Simulation summary

silica (SiO$_{2}$) in Fd$\bar{3}$m, No. 227, +2.4% uniaxial strain along [001]
functional: PBE+D3(BJ)
energy relative to the unstrained cell: 2.408 meV/atom
uniaxial stress, positive in tension: 1.886 GPa

CuCdH$_{2}$F$_{2}$ in Cmmm, No. 65
functional: PBEsol
remark: doubtful: it includes the strain energy of another functional's geometry
formation energy: -0.74 eV per atom

CrTa$_{3}$O$_{8}$ in Immm, No. 71
functional: r²SCAN
density of states within about 0.4 eV of the Fermi level: 0.346 states/eV per atom
spin polarisation near the Fermi level: -3.84 %
largest spin moment on one atom: 3.053 μB

berlinite aluminum phosphate, at 10 GPa
functional: PBE
mean electron effective mass: 0.48 electron masses

TaScBa$_{2}$O$_{6}$ in P4/mmm, No. 123, P4/mmm order with 33% unlike pairs
functional: MACE-MPA-0+D3(BJ) (machine-learned potential)
volume: 14.2 Å³ per atom

Ti$_{2}$PbCaO$_{6}$ in P4mm, No. 99
functional: PBEsol
formation energy: -2.82 eV per atom

NiIrPt$_{2}$Si$_{4}$ in Pm, No. 6
functional: MACE-MPA-0 (machine-learned potential)
bulk modulus: 183 GPa

Ga$_{2}$InB$_{2}$N$_{5}$ in I$\bar{4}$m2, No. 119
functional: PBEsol
remark: without LO-TO splitting
highest zone-center phonon frequency: 976 cm⁻¹

Ga$_{3}$In$_{2}$P$_{5}$ in C2, No. 5
functional: r²SCAN
remark: doubtful: it includes the strain energy of another functional's geometry
formation energy: -0.45 eV per atom

Cs2GeSnCl6 in P4/mmm
functional: HSE06@PBE
calculated band gap: 0.78 eV

IGZO (InGaZnO$_{4}$) in R3m, No. 160, -3% uniaxial strain along [11-20], other dimensions held
functional: PBEsol
energy relative to the unstrained cell: 9.052 meV/atom
uniaxial stress, positive in tension: -8.083 GPa

Al$_{2}$LaKAs$_{2}$ in Pm, No. 6
functional: PET-OMAD-S (machine-learned potential)
remark: without LO-TO splitting
highest zone-center phonon frequency: 330 cm⁻¹

In2GaPSb2 in Imm2
functional: PBE
bulk modulus: 44 GPa

NiSi in Pmmn, at 8 GPa
functional: PBE
volume: 11.3 Å³ per atom
experimental value: NiSi (Pnma) at ambient pressure: volume = 12.15 Å³/atom (diffraction)

LaBi5Al2O12 in Cm
functional: HSE06@PBE
calculated band gap: 3.60 eV

Mo$_{3}$RuSi$_{8}$ in Cmmm, No. 65, +2% uniaxial strain along [010], other dimensions held
functional: PBEsol
mean distance to the nearest neighbour: 2.490 Å
shortest distance from Si to its first shell of neighbours: 2.455 Å
longest distance from Si to its first shell of neighbours: 2.616 Å

In$_{5}$P$_{3}$As$_{2}$ in R3m, No. 160, at 6 GPa
functional: PW91
volume: 25.7 Å³ per atom

AlGa$_{3}$In$_{2}$P$_{6}$ in Cm, No. 8
functional: r²SCAN+D3(BJ)
remark: doubtful: the average over energy may be far from the value at the Fermi level itself, and can even change the other way
density of states within about 0.4 eV of the Fermi level: 0.226 states/eV per atom

AlGaInP$_{3}$ in P6$_{3}$mc, No. 186
functional: PBEsol
remark: doubtful
mean electronic relative permittivity: 9.876
long-wavelength refractive index (mean over directions): 3.143

MnGa2GeO6 in P-6m2
functional: revTPSS
remark: doubtful: it includes the strain energy of another functional's geometry
formation energy: -1.51 eV per atom

Mo$_{2}$S$_{3}$Se, ultrathin sheet, +2% biaxial strain in its plane
functional: vdW-DF-cx
hole mass (harmonic mean over directions): 2.708 m_e
energy relative to the unstrained cell: 11.06 meV/atom
mean in-plane stress, positive in tension: 3.066 N/m

Al$_{4}$P$_{3}$As in Amm2, No. 38
functional: SevenNet-l3i5 (machine-learned potential)
remark: without LO-TO splitting
highest zone-center phonon frequency: 403 cm⁻¹

cubic perovskite BaMoO3 in Pm-3m, +1% biaxial strain in the (110) plane
functional: PBEsol
remark: doubtful: the k-mesh, or the interpolation on it, may be too coarse
density of states within about 0.2 eV of the Fermi level: 0.381 states/eV per atom

GeSb$_{2}$STe$_{3}$, ultrathin sheet, +1.5% uniaxial strain in its plane, at right angles to a shortest lattice vector
functional: GLLB-SC
remark: doubtful: the k-points may have missed a band edge, or a crossing of bands
hole mass (harmonic mean over directions): 0.273 m_e

Pb$_{4}$S$_{2}$SeTe in Pm, No. 6, +0.75% biaxial strain in the (100) plane
functional: PBE0@PBE
calculated band gap: 1.11 eV

ZrS2 in P42/nmc
functional: PBE
lowest optical phonon at the zone centre (negative if imaginary): -64.30 cm⁻¹

14H-SiC in P3m1
functional: revPBE
calculated smallest direct gap: 2.909 eV
experimental value: SiC (cubic, F-43m): smallest direct gap = 6.0 eV (300 K)

NiFe in Pm$\bar{3}$m, No. 221
functional: PBE
density of states within about 0.2 eV of the Fermi level: 1.603 states/eV per atom
mean Fermi velocity: 2.640 10⁵ m/s
spin polarisation near the Fermi level: -79.18 %
largest spin moment on one atom: 2.809 μB
experimental value: Fe0.5Ni0.5 (alloy, Fm-3m): ordered moment = 2.54 μB (single crystal, for Fe, 300 K, disordered, neutron scattering)

NiLa$_{2}$SiO$_{6}$ in P4/mmm, No. 123
functional: PET-OMat-S (machine-learned potential)
volume: 11.3 Å³ per atom

trigonal tellurium in P3$_{1}$21, No. 152, +1.5% biaxial strain in the (0001) plane
functional: LDA
remark: without LO-TO splitting
highest zone-center phonon frequency: 126 cm⁻¹
experimental value: unstrained Te (crystalline tellurium, P3121): highest zone-centre phonon = 142 cm⁻¹ (Raman scattering)

MnLi$_{2}$N$_{2}$ in P$\bar{3}$m1, No. 164, +0.75% uniaxial strain along [1-100]
functional: PET-OMat-S (machine-learned potential)
remark: without LO-TO splitting
highest zone-center phonon frequency: 665 cm⁻¹

ZnHgSe$_{2}$ in P3m1, No. 156, +2% uniaxial strain along [0001]
functional: PBEsol
remark: without LO-TO splitting
highest zone-center phonon frequency: 199 cm⁻¹